Q: What does RPA@r2SCAN give for TaSrNO₂ in P4mm, no. 99?
A: The heat of formation is -2.57 eV per atom.

Task: estimate the DFT-PBEsol result for InSrBa₂O in P4/mmm, no. 123.
Answer: heat of formation -1.30 eV per atom

Q: What does r2SCAN+rVV10 give for Pt₃Co₃Ru₃V₂Ta in P1̄, no. 2?
A: The heat of formation is -0.30 eV per atom.

Task: estimate the AM05 result for ZnCdMgS₃ in P1, no. 1 (remark: doubtful: it includes the strain energy of another functional's geometry).
Answer: heat of formation -0.86 eV per atom

Q: What does r2SCAN+rVV10 give for Al₃CuNiCo in P3m1, no. 156?
A: The heat of formation is -0.46 eV per atom.

Task: estimate the MACE-MPA-0 (machine-learned potential) result for GaCoRuHf in F4̄3m, no. 216.
Answer: heat of formation -0.53 eV per atom

Q: What does WC give for AuAg₃Se₂ in R3̄c, no. 167 (remark: doubtful: it includes the strain energy of another functional's geometry)?
A: The heat of formation is 0.02 eV per atom.
Experiment gives AuAg3Se2 (I4132) a formation enthalpy of -77 kJ/mol (at 298 K, by galvanic cell measurements).

Q: What does DFT-PBEsol give for ZnVNb₂ in P4/mmm, no. 123?
A: The heat of formation is -0.01 eV per atom.

Q: What does SOGGA give for Sc₇ZrSb₄ in I4̄2m, no. 121?
A: The heat of formation is -0.83 eV per atom.

Task: estimate the r2SCAN+SOC result for SnZn₂PtBa in I4mm, no. 107.
Answer: heat of formation -0.55 eV per atom

Q: What does PET-OMAD-S (machine-learned potential) give for Rb3LiI8 in Cm?
A: The heat of formation is -1.09 eV per atom.

Task: estimate the AM05 result for PdCoNb in Imm2, no. 44 (remark: doubtful: it includes the strain energy of another functional's geometry).
Answer: heat of formation -0.17 eV per atom

Task: estimate the BLYP result for Hf4PdZn in Cmmm (remark: doubtful: it includes the strain energy of another functional's geometry).
Answer: heat of formation -0.36 eV per atom

Q: What does DFT-r2SCAN give for BiAgBa in P6₃/mmc, no. 194?
A: The heat of formation is -0.80 eV per atom.

Q: What does DFT (LDA) give for AgZn2AlSe4 in I-42m?
A: The heat of formation is -0.56 eV per atom.

Task: estimate the r2SCAN+D3(BJ) result for NbLaSr₂O₆ in C2/m, no. 12.
Answer: heat of formation -3.32 eV per atom

Q: What does optPBE-vdW give for scheelite-type barium tungsten oxide in I4₁/a, no. 88?
A: The heat of formation is -2.90 eV per atom.
When it is measured, the formation enthalpy is -1703 kJ/mol (298 K).

Task: estimate the DFT-r2SCAN result for SnZr₂ in I4/mcm, no. 140.
Answer: heat of formation -0.51 eV per atom

Task: estimate the DFT-r2SCAN result for VTlBa₂O₆ in I4/m, no. 87 (remark: doubtful).
Answer: heat of formation -2.40 eV per atom

Q: What does MACE-MPA-0 (machine-learned potential) give for Ni₅Ta in C2/m, no. 12?
A: The heat of formation is -0.24 eV per atom.

Q: What does DFT-PBEsol give for PtAg₅ in Pmmm, no. 47?
A: The heat of formation is 0.00 eV per atom.

Task: estimate the SOGGA result for SnNbTa in I4mm, no. 107.
Answer: heat of formation -0.18 eV per atom

Q: What does r2SCAN+SOC give for GaZn₂Y₃ in P4/mmm, no. 123?
A: The heat of formation is -0.50 eV per atom.

Q: What does DFT-r2SCAN give for CdMgGe₂P₃As in P1, no. 1?
A: The heat of formation is -0.28 eV per atom.